Computed values

FeMn3(114) surface [Immm] by DFT (r2SCAN) => surface energy per unit area 2.17 J m-2
F6MnTl2 [F-43m] by hybrid DFT (HSE06) => ΔE_f -2.21 eV/atom
CoLiMnSb [F-43m] by DFT (r2SCAN) => total magnetic moment per atom 1.00 μ_B/atom
CoGe2Mn [C2/m] by DFT (r2SCAN) => largest local moment 3.12 Bohr magnetons, magnetisation μ_0M 0.00 T, unsigned degree of spin polarisation at E_F 0.00 %, E(lowest non-FM order) − E(FM) -10 meV per magnetic atom
AlLaS5Si [P31] by r2SCAN+rVV10 => cell volume per atom 22.7 Å^3/atom
C1b MnPtSn by DFT (r2SCAN) => ρ 10.25 g/cc, cohesive energy per atom 4.61 eV/atom, DOS at the Fermi level 0.56 per eV per atom
CaCoInSiV4 [Pmm2] by DFT (r2SCAN) => ρ 5.43 g/cc, signed distance to the hull of all other phases (positive above) 64 meV atom⁻¹, cohesive energy per atom 4.45 eV/atom, DOS at the Fermi level 0.97 per eV per atom
As2S5Si [P-1] by r2SCAN+rVV10 => ΔE_f -0.38 eV/atom
Ag2Ta2Se5 [P21/m] by r2SCAN+rVV10 (remark: the magnetic order is undecided) => total magnetic moment per atom 0.06 μ_B/atom
BaCr2O6Ru [C2/m] by r2SCAN+U => calculated band gap 0.57 eV
AsGaInSb [P3m1] by r2SCAN+rVV10 => ρ 5.56 g/cc, signed distance to the hull of all other phases (positive above) 138 meV atom⁻¹, cohesive energy per atom 3.07 eV/atom, DOS at the Fermi level 0.09 per eV per atom
Cu2Ge2O5 [P2/m] by DFT (r2SCAN) => ΔE_f -1.32 eV/atom
AsSe2 [P-1] by r2SCAN+rVV10 => cell volume per atom 26.2 Å^3/atom
Ag2KNbSe4 [Ama2] by HSEsol => ΔE_f -0.76 eV/atom
Hg4O4Si [P-1] by r2SCAN+rVV10 => ΔE_f -1.22 eV/atom
MgNi4S5 [P-6m2] by r2SCAN+rVV10 => largest local moment 1.33 Bohr magnetons, magnetisation μ_0M 0.00 T
Ni2TiO4 (nickel orthotitanate) [Fd-3m] by r2SCAN+U => K_0 196 GPa
Fe3Lu2Ru [P63/mmc] by DFT (PBEsol) => ρ 11.49 g/cc, DOS at the Fermi level 0.88 per eV per atom
Ca5VP4 [Cm] by DFT (r2SCAN) => cell volume per atom 24.9 Å^3/atom
AlFO2Sr [P-421m] by DFT (r2SCAN) => ρ 3.68 g/cc, signed distance to the hull of all other phases (positive above) 140 meV atom⁻¹, cohesive energy per atom 5.86 eV/atom
SrY2NiO5 [Pnma] by r2SCAN+U => total magnetic moment per atom 0.00 μ_B/atom
ScNb(BO3)2 [R-3] by DFT (r2SCAN) => ρ 4.14 g/cc, signed distance to the hull of all other phases (positive above) 105 meV atom⁻¹, cohesive energy per atom 6.82 eV/atom
MoO5V2 [P2/c] by r2SCAN+U => cell volume per atom 10.9 Å^3/atom
CuGe3MgN5 [Cc] by DFT (r2SCAN) => cell volume per atom 11.3 Å^3/atom
GaMo3N5 [R-3m] by DFT (r2SCAN) (remark: the magnetic order is undecided) => total magnetic moment per atom 0.12 μ_B/atom
Sr2La4Al3Ti2WO18 [P-1] by hybrid DFT (HSE06) => ΔE_f -3.22 eV/atom
HfLa2O4 [Cmce] by DFT (r2SCAN) => cell volume per atom 16.7 Å^3/atom
Ca2Cu3Mn3Tc8O24 [Pm-3] by r2SCAN+U => cell volume per atom 10.8 Å^3/atom
B6As (boron subarsenide) [Pmna] by derived from diffusion Monte Carlo on cohesion (with LDA's fixed nodes) and from the RPA on formation and cohesion (on r2SCAN's orbitals) => cohesive energy missed by the RPA 0.38 eV/atom
Al4MnNi3 [R-3m] by DFT (r2SCAN) => K_0 129 GPa
MgSc2S4 (magnesium scandium sulfide) [C2/m] by DFT (r2SCAN) => cell volume per atom 19.1 Å^3/atom [experimental value: MgSc2S4 (Fd-3m): volume = 21.43 Å³/atom (diffraction)]
CaIr3 [Cmcm] by DFT (r2SCAN) => total magnetic moment per atom 0.00 μ_B/atom